Computed values

According to rVV10, C2H2N4O12 [P21/c] (+2.4% biaxial strain in the (010) plane) has a volume per atom of 12 Å³/atom. When unstrained C2H2N4O12 (P21/c) is measured, the volume is 11.43 Å³/atom (173 K, diffraction).
According to r²SCAN, Ge2SeTe [Pmn21] has a calculated lowest direct band-gap energy E$_{dir}$ of 0.840 eV.
According to GGA-PBEsol, Ni2Cu4Al [C2/m] has a theoretical density of 8.320 g/cc, a mean NN distance of 2.457 Å, a cell parameter a of 10.46 Å, a unit-cell edge length b of 2.611 Å, a unit-cell parameter c of 6.198 Å and a β angle of the conventional unit cell of 110.1 °.
According to r²SCAN, monoclinic MgHgZn$_2$TeSe$_3$ [Cm] (+3% equibiaxial strain in (001)) has a calculated lowest direct band-gap energy E$_{dir}$ of 1.265 eV.
According to HSE, monoclinic Li$_2$CdSiSe$_3$Te [Cm] has a theoretical density of 4.239 g/cc, a mean NN distance of 2.420 Å, a cell parameter a of 8.378 Å, a unit-cell edge length b of 8.220 Å, a unit-cell parameter c of 7.165 Å and a β angle of the conventional unit cell of 124.5 °.
At the rVV10 level, trigonal Mn$_2$Ir$_3$Ge [P-3m1] (P = 6 GPa) shows a net magnetic moment μ of 1.5 μB per atom.
At the HSE level, monoclinic SnWSe$_4$ [C2/m] (remark: doubtful: it includes the strain energy of another functional's geometry) shows a ΔE$_f$ of -0.3 eV atom⁻¹.
At the r²SCAN level, TaAl8 [I4/mmm] shows a volume per atom of 16 Å³/atom.
According to MACE-MPA-0 (machine-learned potential), tetragonal Hf$_8$NiPd [P4/mmm] (-2% axial strain in the [110] direction) has a volume per atom of 20 Å³/atom.
At the GW (G0W0@PBEsol) level, tetragonal Ga$_5$H$_9$ [I4mm] (P = 2 GPa) shows a photon energy at which the absorption coefficient reaches 10 μm⁻¹ of 4.015 eV, a reflectance (589 nm) of 15.18 %, an index of refraction at 589 nm of 2.276, an imaginary refractive index (589 nm) of 0.000, an index of refraction at 193 nm of 1.853 and an imaginary refractive index (193 nm) of 1.671.
At the GGA-PBEsol level, monoclinic KSbF$_4$ [C2] shows a volume per atom of 18 Å³/atom. Experimentally, KSbF4 (Pmmn) has a volume of 17.79 Å³/atom (diffraction).
At the LAK level, orthorhombic yttrium orthoaluminate [Pnma] (+3% equibiaxial strain in (100)) shows an electron effective mass m* of 1.80 mₑ.
At the MACE-MPA-0 (machine-learned potential) level, monoclinic Sc$_4$SbTe$_3$ [P2/c] shows a volume per atom of 26 Å³/atom.
According to r²SCAN+rVV10, monoclinic Pb$_5$H$_{10}$N$_2$Te$_2$ [C2/c] (P = 6 GPa) has a theoretical density of 7.857 g/cc, a mean NN distance of 1.522 Å and a mean distance between the lead site and the 2 closest atoms of 2.200 Å.
At the GGA-PBEsol level, CeAu2Sn2 [I4/mmm, no. 139] shows a reflectance (589 nm) of 55.27 %, an index of refraction at 589 nm of 3.104, an imaginary refractive index (589 nm) of 3.304 and an imaginary refractive index (193 nm) of 1.878.
According to r²SCAN, URe2 [Cmcm] (+2% biaxial strain in the (001) plane) has a cell parameter a of 5.958 Å, a unit-cell edge length b of 9.077 Å, a unit-cell parameter c of 8.061 Å, a theoretical density of 18.60 g/cc, a mean NN distance of 2.607 Å and a minimum first-shell coordination distance d$_{min}$ of U of 2.651 Å. In experiments on URe2 (Cmcm), a = 5.6, b = 9.18, c = 8.46 Å (diffraction, on the paper's own axes).
At the LDA level, L10 CoPt [P4/mmm] (+4.5% equibiaxial strain in (001)) (remark: doubtful) shows an E$_{MCA}$ (positive: easy axis, negative: easy plane) of 0.165 meV/atom and a K$_u$ of 2.022 MJ/m³. As measured, unstrained CoPt (P4/mmm) has a magnetic anisotropy constant of 4.9 MJ/m³.
At the HSE level, KRb3Li4Te4 [No. 107] (-1% biaxial strain parallel to (001)) shows a volume per atom of 32 Å³/atom.
At the GFN1-xTB (tight binding) level, trigonal NbW$_3$S$_3$Se$_5$ [P3m1] (P = 3 GPa) shows a volume per atom of 17 Å³/atom.
At the LDA level, tetragonal HfFe$_4$Al$_8$ [I4/mmm] (P = 5 GPa) shows a volume per atom of 13 Å³/atom.
According to r²SCAN+D3(BJ), Lu2OIBr [C2/m, no. 12] has a theoretical density of 7.372 g/cc, a mean NN distance of 2.491 Å, a cell parameter a of 20.36 Å, a unit-cell edge length b of 3.860 Å, a unit-cell parameter c of 6.566 Å and a β angle of the conventional unit cell of 91.18 °.
According to PET-MAD-S 1.6 (machine-learned potential), MgHfPd2 [Cmmm] has a Voigt–Reuss–Hill shear modulus of 38.45 GPa, an E$_{Hill}$ of 102.5 GPa, a polycrystalline Poisson's ratio ν (Hill average) of 0.333, a longitudinal wave speed c$_L$ in a polycrystal of 3.937 km s⁻¹, a v$_t$ (polycrystal) of 1.970 km s⁻¹ and an elastic-constant Debye temperature T$_D$ of 253.8 K.
At the r²SCAN level, Sc3PdNi2 [P4/mmm] shows a cell parameter a of 3.184 Å, a unit-cell parameter c of 9.670 Å, a theoretical density of 6.074 g/cc and a mean NN distance of 2.747 Å.
According to optB88-vdW, rhombohedral Sn$_2$Te$_3$ [R-3m] (+3% equibiaxial strain in (0001)) has a near-Fermi-level density of states (DOS, window half-width ≈ 0.2 eV) of 0.568 states/eV per atom.
According to optPBE-vdW, tetragonal Y$_6$Ru$_4$ZnCd [P4/mmm] (ε = -2.25% along [001], all other strain components zero) has a near-Fermi-level density of states (DOS, window half-width ≈ 0.4 eV) of 0.633 states/eV per atom.
According to rVV10, triclinic C$_{12}$H$_4$P$_2$Se$_2$ [P-1] (P = 2 GPa) has a calculated lowest direct band-gap energy E$_{dir}$ of 0.345 eV.
At the revPBE0 level, orthorhombic ordered Hg$_{0.5}$Zn$_{0.5}$Se [Pmc2$_1$] shows a calculated band gap E$_g$ of 1.6 eV.
According to MACE-MPA-0 (machine-learned potential), tetragonal Fe$_2$Rh$_5$Ni [I4/mmm] has a Voigt–Reuss–Hill shear modulus of 115.5 GPa, an E$_{Hill}$ of 295.0 GPa, a polycrystalline Poisson's ratio ν (Hill average) of 0.277, a longitudinal wave speed c$_L$ in a polycrystal of 5.981 km s⁻¹, a v$_t$ (polycrystal) of 3.320 km s⁻¹ and an elastic-constant Debye temperature T$_D$ of 461.5 K.
According to r²SCAN+D3(BJ), monoclinic carbon tetrafluoride [C2/c] (P = 4 GPa) has a cell parameter a of 7.869 Å, a unit-cell edge length b of 3.864 Å, a unit-cell parameter c of 7.550 Å, a theoretical density of 2.899 g/cc, a mean NN distance of 1.321 Å and a minimum first-shell coordination distance d$_{min}$ of F of 1.320 Å. In the lab, CF4 (C2/c) shows a = 8.435, b = 4.32, c = 8.48 Å (diffraction, on the paper's own axes).
According to SevenNet-0 (machine-learned potential), tetragonal ZrNiAuSi$_2$ [I-4m2] has a C$_{44}$ of 25.90 GPa, a polycrystalline Poisson's ratio ν (Hill average) of 0.437, a longitudinal wave speed c$_L$ in a polycrystal of 4.731 km s⁻¹, a v$_t$ (polycrystal) of 1.583 km s⁻¹ and an elastic-constant Debye temperature T$_D$ of 214.2 K.
At the SevenNet-l3i5 (machine-learned potential) level, tetragonal Au$_6$PNbS$_8$ [P-4m2] shows a minimum optical phonon frequency ω$_{min}$ at the Γ point (imaginary modes negative) of -79.46 cm-1.
According to HSE, trigonal Ba$_2$SrS$_3$ [P-3m1] has an electron effective mass m* of 0.43 mₑ.